formula  symmetry  case  measured  method  remark  theoretical least direct gap [eV]
chalcopyrite silver gallium telluride  -  -  band gap 1.32 eV (chalcopyrite, 298 K, direct)  r2SCANh  -  1.29
zinc-blende GaAs  F-43m  on the r2SCAN structure  band gap 1.42 eV (298 K, direct)  r2SCAN0  -  2.20
spinel disodium tungstate  -  -  -  revPBE+D3  -  5.23
bismuth selenoiodide  Pnma, No. 62  geometry optimized at the r²SCAN+rVV10 level  BiSeI (Pnma): smallest direct gap 1.39 eV (film, room-temperature photoluminescence peak)  evGW0  -  2.44
wurtzite gallium(III) nitride  P63mc, No. 186  -  band gap 3.39 eV (2H, direct)  HSE06  -  3.21
CsSbS2  P21/c, No. 14  geometry optimized at the r²SCAN+rVV10 level  -  HISS  -  3.11
La4FeSb2Se10  Pbcm  on the r2SCAN+rVV10 structure  -  r2SCANh  -  1.37
CuP2  P21/c  on the r2SCAN structure  -  HSE06  -  1.56
La3CuGeSe7  P63, No. 173  geometry optimized at the r²SCAN+rVV10 level  band gap 2.0 eV (hexagonal, approximate value)  r2SCANh  -  2.18
scheelite-type CaMoO4  I41/a  -  band gap 4.5 eV (tetragonal scheelite, single crystal, optical absorption)  PBEsol  -  3.36
Na6Si3OS8  P21/c  -  -  r2SCANh  -  4.82
zinc-blende indium(III) phosphide  -  -  band gap 1.34 eV (zinc blende, 300 K)  r2SCAN  -  1.03
pyrope garnet Mg3Al2Si3O12  -  at the r2SCAN geometry  band gap 8.7 eV (pyrope, 300 K, normal-incidence specular reflectance)  PBE0  -  7.86
CsCdAuS2  Cmme, No. 67  geometry optimized at the r²SCAN+rVV10 level  -  G0W0 from HSE06  -  4.10
chalcopyrite CdGeP2  I-42d  on the r2SCAN structure  band gap 1.72 eV  B3LYP  -  1.85
Li2SO4·H2O  P21, No. 4  -  -  MS2  -  6.24
orthorhombic lanthanum scandate  -  at the r2SCAN geometry  band gap 6.0 eV (onset of optical conductivity)  G0W0 from r2SCAN  -  6.94
CsHoZnTe3  Cmcm, No. 63  geometry optimized at the r²SCAN+rVV10 level  band gap 2.12 eV (orthorhombic, approximate)  DD-RSH-CAM  4f levels left out  2.50
dysprosium vanadate  I41/amd, No. 141  -  band gap 3.65 eV (powder, diffuse reflectance)  BEEF-vdW  4f levels left out  2.91
diopside (CaMgSi2O6)  C2/c  -  -  HSE06+D3  -  7.20
sulvanite Cu3NbS4  P-43m  on the r2SCAN structure  -  r2SCAN0  -  3.97
Cs2Cd3Te4  Ibam, No. 72  geometry optimized at the r²SCAN+rVV10 level  band gap 2.45 eV (direct)  r2SCANh  -  2.70
Sr3Cu2Sc2O5S2  I4/mmm, No. 139  -  band gap 3.14 eV (undoped)  r2SCAN0  -  4.17
cubic double perovskite barium zinc tungstate  -  at the r2SCAN geometry  -  CAM-B3LYP  -  7.72